Crystal, Symmetry, Case, Theory, Remark, Result, measured
corundum-type vanadium sesquioxide, -, -, PBE+D3, -, isotropic modulus of rigidity 98.8 GPa; E (polycrystalline average) 257 GPa; Poisson's ratio of a randomly oriented polycrystal 0.301; C11 306 GPa; C12 135 GPa; C13 180 GPa, "shear modulus = 81.2 GPa (α-Al2O3 type (trigonal), single crystal, 298 K, Hill average, ultrasonic pulse), Poisson's ratio = 0.294 (α-Al2O3 type (trigonal), single crystal, 298 K, Hill average, ultrasonic pulse), C11 = 216 GPa (trigonal, single crystal, 293 K, ultrasonic), C12 = 71.5 GPa (high-temperature metallic phase, 298 K), C13 = 150 GPa (high-temperature metallic phase, 273 K)"
NbPt3, P21/m, -, revTPSS, -, average volume per atom 15.4 Å3/atom, volume = 15.35 Å³/atom (diffraction)
B1 lithium chloride, -, -, DFT (PBEsol), -, E_f -1.88 eV/atom, formation enthalpy = -408.6 kJ/mol (298 K)
Ba₃Bi₂TeO₉, P-3c1, -, HSEsol, -, calculated electronic band gap 3.00 eV, -
KNb₃O₈ (potassium triniobate), Cmcm, on the r2SCAN structure, G0W0 from r2SCAN, -, "calculated smallest direct band-gap energy Eg,dir 4.80 eV", -
Cu₃CdTi₄O₁₂, Im-3, -, RPBE, -, a-axis length 7.519 Å, a = 7.384 Å (ceramic)
Na₂Ti₆O₁₃ (sodium hexatitanate), C2/m, -, r2SCAN+rVV10, -, cohesive energy (Ec) 6.47 eV/atom, -
HgCr₂Se₄ (mercury chromium selenide), Fd-3m, -, HSE06+D3, D3 may have made this false, total magnetic moment per atom 0.86 μB/atom, saturation moment per atom = 0.806 μB (spinel)
tetragonal KN3, I4/mcm, -, r2SCAN meta-GGA, -, cohesive energy (Ec) 4.00 eV/atom, -
Heusler Ni₂MnIn, -, -, LAK, -, total magnetic moment per atom 1.38 μB/atom, saturation moment per atom = 1.11 μB (L2_1)
cubic perovskite thallium manganese chloride, -, -, rVV10, -, calculated electronic band gap 2.27 eV, -
Magnéli phase tetratitanium heptoxide, -, -, BLYP, -, spin moment per Ti atom 0.31 μB, -